Task: estimate the PBEsol result for rhombohedral FeS6Ti3 (R-3, rhombohedral).
Answer: volume 15 Å³/atom

Q: What does SevenNet-l3i5+D3(BJ) (machine-learned potential) give for trigonal BGaIn4N6 (P3, trigonal)?
A: The bulk modulus is 148 GPa.

Task: estimate the MACE-MPA-0+D3(BJ) (machine-learned potential) result for orthorhombic AuHg2InS4 (Pmn21, orthorhombic).
Answer: formation energy -0.3 eV/atom

Task: estimate the CHGNet 0.3.0 (machine-learned potential) result for cubic Mg2Pd (Fm-3m, cubic).
Answer: longitudinal speed of sound in a polycrystal 3.837 km/s, transverse speed of sound in a polycrystal 1.623 km/s and elastic Debye temperature 197.1 K

In experiments on unstrained GeO2 (rutile, P42/mnm), the band gap is 4.68 eV.
Task: estimate the AK13 result for cristobalite-type germanium dioxide (P41212, tetragonal) (+0.8% equibiaxial strain in (100)).
Answer: calculated band gap 5.1 eV

Task: estimate the r2SCAN result for rhombohedral InLiS (R-3m, rhombohedral).
Answer: volume 24 Å³/atom

In experiments on unstrained FeGe (hexagonal kagome (CoSn type), P6/mmm), the band gap is 0 eV (metallic, no gap).
Q: What does AM05 give for hexagonal iron germanide (uniaxially strained by +2.4% along [11-20])?
A: The calculated band gap is 0.0 eV.

Task: estimate the r2SCAN result for MgIr2Ge2 (Pmmn).
Answer: formation energy -0.4 eV/atom

As measured, BiOF (P4/nmm) has a volume of 14.57 Å³/atom (diffraction).
Task: estimate the PET-OMat-S (machine-learned potential) result for zavaritskite (bismuth oxyfluoride) (P4/nmm, tetragonal).
Answer: volume 16 Å³/atom

Q: What does HSE06 give for Ge6SSe4Te (Cm) (at 3 GPa)?
A: The lattice constant a is 21.16 Å, the lattice constant b is 3.902 Å, the lattice constant c is 6.737 Å, the density is 5.727 g/cm³, the mean distance to the nearest neighbour is 2.599 Å and the shortest distance from S to its first shell of neighbours is 2.501 Å.

Q: What does PBEsol give for monoclinic GaIn3S4Te2 (Cm, monoclinic) (at 1.5 GPa) (remark: doubtful: the average over energy may be far from the value at the Fermi level itself, and can even change the other way)?
A: The density of states within about 0.2 eV of the Fermi level is 0.081 states/eV per atom.

Q: What does MACE-MPA-0 (machine-learned potential) give for rhombohedral AgAu2Cu2Ni3 (R3m, rhombohedral)?
A: The volume is 14 Å³/atom.

Task: estimate the WC result for rhombohedral Co6Fe2NiY3 (R-3m, rhombohedral) (remark: doubtful: it includes the strain energy of another functional's geometry).
Answer: formation energy -0.2 eV/atom

Q: What does HSE06 give for Y4AlBi5 (I4/m) (on the lattice of Y4AlSb5)?
A: The calculated band gap is 0.0 eV.

Q: What does TASK give for rhombohedral H6PbPt (R-3m, rhombohedral)?
A: The mean electron effective mass is 0.38 m_e.

Task: estimate the MACE-MPA-0 (machine-learned potential) result for Ag2CuPS4 (I-42m).
Answer: volume 21 Å³/atom

Task: estimate the LDA result for triclinic C10H12O8 (P-1, triclinic) (remark: doubtful).
Answer: mean electron effective mass 5.58 m_e

Task: estimate the r2SCAN result for tetragonal PtRh2Sc3 (P4/mmm, tetragonal) (-1% equibiaxial strain in (001)) (remark: doubtful: the k-mesh, or the interpolation on it, may be too coarse).
Answer: volume 17 Å³/atom

Q: What does HSE06 give for CaTlInPbBr6 (R3)?
A: The calculated smallest direct gap is 3.936 eV and the hole mass (harmonic mean over directions) is 4.932 m_e.

Task: estimate the r2SCAN result for orthorhombic FeIr3Ni2 (Cmmm, orthorhombic) (at the lattice parameters of FeCo3Ni2).
Answer: bulk modulus 528 GPa

Task: estimate the HSE06 result for rhombohedral Ge2S3 (R-3, rhombohedral) (remark: doubtful: it includes the strain energy of another functional's geometry).
Answer: formation energy -0.1 eV/atom

Q: What does PBEsol give for orthorhombic C5GeSn2 (Amm2, orthorhombic)?
A: The calculated band gap is 0.0 eV.

Task: estimate the PET-MAD-S 1.6+D3(BJ) (machine-learned potential) result for monoclinic Br2C4F6Te (C2/c, monoclinic) (at 4.5 GPa).
Answer: volume 15 Å³/atom

Task: estimate the r2SCAN+rVV10 result for trigonal CuNiRu4 (P3m1, trigonal).
Answer: density of states within about 0.2 eV of the Fermi level 0.919 states/eV per atom

Q: What does r2SCAN give for orthorhombic scandium niobate (Cmmm, orthorhombic) (uniaxially strained by -1.6% along [100])?
A: The hole mass (harmonic mean over directions) is 2.016 m_e, the energy relative to the unstrained cell is 4.497 meV/atom and the uniaxial stress, positive in tension is -7.031 GPa.

Task: estimate the r2SCAN result for orthorhombic AgPSe (Pnma, orthorhombic) (-1.6% equibiaxial strain in (001)).
Answer: longest distance from P to its first shell of neighbours 2.398 Å and strain normal to the (001) plane 1.762 %

Q: What does r2SCAN give for hexagonal RbSe4TlY2 (P-6m2, hexagonal) (-1% equibiaxial strain in (11-20))?
A: The calculated smallest direct gap is 2.910 eV.

Q: What does PBEsol give for orthorhombic Mo9Ta2Ti (Immm, orthorhombic)?
A: The volume is 16 Å³/atom.

Q: What does SCAN+rVV10 give for rhombohedral CoMg2Zn3 (R-3m, rhombohedral) (+3.6% [11-20]/[1-100] shear strain)?
A: The density of states within about 0.2 eV of the Fermi level is 0.491 states/eV per atom.

Task: estimate the PBEsol result for monoclinic CuHg2ScSe4 (Cm, monoclinic) (remark: doubtful: the gap is so narrow that the bands may be crossed or inverted).
Answer: calculated smallest direct gap 0.203 eV

Task: estimate the MACE-MPA-0 (machine-learned potential) result for hexagonal GeTi (P63/mmc, hexagonal) (remark: without LO-TO splitting).
Answer: highest zone-center phonon frequency 282 cm-1

Q: What does LDA give for orthorhombic AlIn4P4Sb (Imm2, orthorhombic) (at 4 GPa)?
A: The hole mass (harmonic mean over directions) is 0.150 m_e.